Computed values

At the DFT (LDA) level, ordered Cs<sub>0.2</sub>K<sub>0.8</sub> (space group C2/m) shows a mean atomic volume of 69.9 A^3/atom.

At the DFT (PBEsol) level, LiFePO<sub>4</sub> (space group Pnma) (-1% biaxial strain in the (001) plane) (remark: not the ground state) shows a net spin moment of 0.57 Bohr magnetons per atom. As measured, unstrained LiFePO4 (orthorhombic olivine, Pnma) has a saturation moment per atom of 0.6286 μB (single crystal, in a saturating field, 5 K, pulsed-field magnetization).

At the DFT (PBEsol) level, intermetallic Ti<sub>3</sub>Zn (space group Pm-3m) shows a mean atomic volume of 15.5 A^3/atom.

According to rev-vdW-DF2, Mo4SSeTe6 (space group P3m1) has a lattice parameter a of 3.457 Å, a lattice parameter c of 27.45 Å, a crystal density of 7.368 g/cc, a mean nearest-neighbour (NN) spacing of 2.652 Å, a minimum first-shell distance around Mo of 2.465 Å and a longest center-to-vertex distance in the Mo coordination polyhedron of 2.734 Å.

At the MACE-MPA-0 (machine-learned potential) level, In<sub>3</sub>PAs<sub>2</sub> (space group P3m1) shows a B<sub>0</sub> of 58 GPa.

According to PET-OMat-S (machine-learned potential), copper platinum iron oxide (CuPt<sub>2</sub>FeO<sub>4</sub>) (space group C2/m) (+1.5% biaxial strain in the (010) plane) (remark: doubtful: it relaxed to a cell whose proportions differ from the given one's by over 8%) has a mean atomic volume of 11.8 A^3/atom.

According to optB86b-vdW, titanium niobium aluminum carbide (Ti<sub>3</sub>Nb<sub>3</sub>Al<sub>2</sub>C<sub>4</sub>) (space group P-3m1) (remark: doubtful: it includes the strain energy of another functional's geometry) has an E<sub>form</sub> of -0.72 eV atom⁻¹.

At the DFT (r2SCAN) level, AlB<sub>3</sub>Sb<sub>4</sub> (space group P-43m) (+2.25% shear strain between [001] and [110]) shows a mean nearest-neighbour (NN) spacing of 2.357 Å, a minimum first-shell distance around B of 2.328 Å and a longest center-to-vertex distance in the B coordination polyhedron of 2.362 Å.

At the PET-OMAD-S (machine-learned potential) level, intermetallic Au<sub>5</sub>Ag<sub>2</sub> (space group R-3m) (+1.5% biaxial strain in the (0001) plane) shows a strain energy of 3.594 meV/atom and a mean in-plane normal stress in the tension-positive convention of 2.193 GPa.

At the DFT (PBE) level, corundum-type In<sub>2</sub>O<sub>3</sub> (-0.5% biaxial strain in the (10-10) plane) shows a strain energy of 0.552 meV/atom and a mean in-plane normal stress in the tension-positive convention of -1.108 GPa.

According to AM05, Ni4AgCuSn2 (space group R-3m) (+2.25% uniaxial strain along [0001]) has a theoretical electronic band gap of 0.00 eV.

According to PW91, La<sub>3</sub>Ta<sub>2</sub>N<sub>3</sub>O<sub>4</sub> (space group I-4m2) (-0.75% uniaxial strain along [110]) has a density of electronic states g(E) within roughly 0.4 eV on either side of the Fermi level of 0.262 states/eV per atom.